First-principles data

DFT-HSE06 gives AlGa2P2Sb (Cm) a calculated band gap Eg of 1.48 eV.

DFT-HSE06 predicts that Ag₄NiPd (Pmmm) has a calculated band gap Eg of 0.00 eV.

PBEsol0 gives Ag₂BaS₃SeSi (P1) a calculated band gap Eg of 2.39 eV.

r²SCAN+rVV10 gives germanium ditelluride (I4/mmm) a calculated band gap Eg of 0.00 eV. In experiments on GeTe2 (phase not stated), the optical gap is 0.7 eV (film, crystallised by annealing at 200 C, 100 nm thick, Tauc plot).

DFT-HSE06 gives Mg₄N₆NbTa (Cm) (P = 5 GPa) a calculated band gap Eg of 2.77 eV.

HSEsol predicts that N₂Ra (C2/c) has a calculated band gap Eg of 0.00 eV.

r²SCANh gives zinc blende cadmium telluride (F4̄3m) (shear strain of +2.25% between the [001] and [110] directions) a calculated band gap Eg of 1.58 eV. Experimentally, unstrained CdTe (F-43m) has a band gap of 1.56 eV (bulk).

DFT-PBEsol predicts that silicon (Ia3̄) (+0.5% biaxial strain parallel to (110)) has a calculated band gap Eg of 0.00 eV. Measurements on unstrained Si (BC8, Ia-3) find a band gap of 0.03 eV (direct).

DFT-r2SCAN gives CoRh₂Zn (P4/mmm) a calculated band gap Eg of 0.00 eV.

DD-PBE0 predicts that Ag3NbSe4 (P-43m) has a calculated band gap Eg of 2.55 eV.

revPBE0 gives CaI₆RhTl (P312) a calculated band gap Eg of 2.93 eV.

mBJ gives MgZnO2 (I41/amd) (-2.4% uniaxial strain along [001], other dimensions held) a calculated band gap Eg of 3.98 eV. Experimentally, Mg0.5Zn0.5O (alloy) has a band gap of 4.5 eV (film).

optB88-vdW gives Ba3HfSn2O9 (P-3m1) a calculated band gap Eg of 2.43 eV.

DFT-HSE06 gives AgK₂LiO₂ (I4/mmm) a calculated band gap Eg of 3.05 eV.

r²SCANh predicts that AsGaGeS (P3m1) has a calculated band gap Eg of 1.61 eV.

GW (G0W0 from r²SCAN) gives BeO (P42/mnm) (+2% biaxial strain in the (110) plane, other dimensions held) a calculated band gap Eg of 9.88 eV. Experimentally, unstrained BeO (P63mc) has a band gap of 10.59 eV (ground-state structure, not zinc-blende; at Γ).

HISS predicts that Al₂Cu₂S₂SeTe (P1) has a calculated band gap Eg of 2.80 eV.

HSE12s+SOC predicts that In₂Li₂SSe₄Zn (Cm) has a calculated band gap Eg of 2.41 eV.

PBEsol+DMFT gives Pd₄W (R3̄m) a calculated band gap Eg of 0.00 eV.

DFT (LDA) predicts that Ba2In2O5 (Ima2) has a calculated band gap Eg of 0.88 eV. In the lab, Ba2In2O5 (Ima2) shows an optical gap of 2.94 eV (at an unstated temperature, by diffuse reflectance spectroscopy, on a polycrystal).

DFT-r2SCAN predicts that hexagonal barium bromide (-1.5% strain applied along the [11̄00] axis) has a calculated band gap Eg of 4.38 eV.

DFT-PBEsol predicts that Cu₃NiP₆Pd₂ (R3̄) has a calculated band gap Eg of 0.00 eV.

B3LYP predicts that CuAu-ordered copper indium diselenide (-1.5% biaxial strain parallel to (001)) (remark: doubtful: the run may have ended in a false, metastable or unconverged electronic or spin state) has a calculated band gap Eg of 0.00 eV. Experimentally, unstrained CuInSe2 (chalcopyrite, I-42d) has a band gap of 1.04 eV (300 K).

DFT-r2SCAN predicts that rock salt yttrium nitride (shear strain of +1.2% between the [001] and [110] directions) has a calculated band gap Eg of 0.55 eV. In experiments on unstrained YN (Fm-3m), the band gap is 1.5 eV.